Task: estimate the r2SCAN result for cubic tungstic oxide.
Answer: polycrystalline P-wave velocity 7.902 km/s, polycrystalline shear wave velocity 4.399 km/s and Debye temperature (elastic) 608.0 K
Experimentally, WO3 (phase not stated) has a Debye temperature of 380 K (1 to 55 K, calorimetric, heat capacity).

Q: What does rigid-ion Morse (force field) give for BZO [I4/mcm, no. 140] (remark: doubtful)?
A: The polycrystalline P-wave velocity is 7.170 km/s, the polycrystalline shear wave velocity is 4.096 km/s and the Debye temperature (elastic) is 552.2 K.
Experiment gives BaZrO3 (Pm-3m) a Debye temperature of 544 K (from elastic constants, ultrasonic pulse echo).

Task: estimate the PBEsol result for Ag<sub>2</sub>SnGeSi<sub>2</sub>P<sub>6</sub> [P1, no. 1].
Answer: polycrystalline P-wave velocity 5.396 km/s, polycrystalline shear wave velocity 2.773 km/s and Debye temperature (elastic) 336.8 K

Task: estimate the PBEsol result for Zr<sub>4</sub>Ir<sub>4</sub>Si<sub>3</sub>Ge [Pm, no. 6].
Answer: polycrystalline P-wave velocity 5.715 km/s, polycrystalline shear wave velocity 3.187 km/s and Debye temperature (elastic) 419.6 K

Task: estimate the PBEsol result for Ru2Co4NiPtAl8 [I4/mmm].
Answer: polycrystalline P-wave velocity 6.630 km/s, polycrystalline shear wave velocity 3.707 km/s and Debye temperature (elastic) 532.8 K

Task: estimate the PBEsol result for PdPt3Cu2Al2 [Fmm2].
Answer: polycrystalline P-wave velocity 4.877 km/s, polycrystalline shear wave velocity 2.458 km/s and Debye temperature (elastic) 344.1 K

Q: What does r2SCAN give for EuFe<sub>2</sub>Si<sub>2</sub> [I4/mmm, no. 139] (remark: doubtful: it relaxed to a cell whose proportions differ from the given one's by over 8%)?
A: The polycrystalline P-wave velocity is 5.250 km/s, the polycrystalline shear wave velocity is 3.049 km/s and the Debye temperature (elastic) is 398.6 K.

Q: What does PBEsol give for MnPd2Ga [I4/mmm]?
A: The polycrystalline P-wave velocity is 5.005 km/s, the polycrystalline shear wave velocity is 2.453 km/s and the Debye temperature (elastic) is 339.9 K.

Task: estimate the PET-OMAD-S (machine-learned potential) result for Al<sub>4</sub>GaInP<sub>6</sub> [P1].
Answer: polycrystalline P-wave velocity 6.484 km/s, polycrystalline shear wave velocity 3.550 km/s and Debye temperature (elastic) 426.1 K

Task: estimate the PBEsol result for Hf<sub>2</sub>Zr<sub>4</sub>CO<sub>2</sub> [C2/m, no. 12].
Answer: polycrystalline P-wave velocity 5.488 km/s, polycrystalline shear wave velocity 2.853 km/s and Debye temperature (elastic) 380.3 K

Q: What does r2SCAN give for NaNbRhIn [F-43m]?
A: The polycrystalline P-wave velocity is 5.004 km/s, the polycrystalline shear wave velocity is 2.588 km/s and the Debye temperature (elastic) is 335.2 K.

Q: What does MACE-MPA-0 (machine-learned potential) give for PdIn<sub>2</sub> [Fm-3m, no. 225]?
A: The polycrystalline P-wave velocity is 3.439 km/s, the polycrystalline shear wave velocity is 1.661 km/s and the Debye temperature (elastic) is 196.4 K.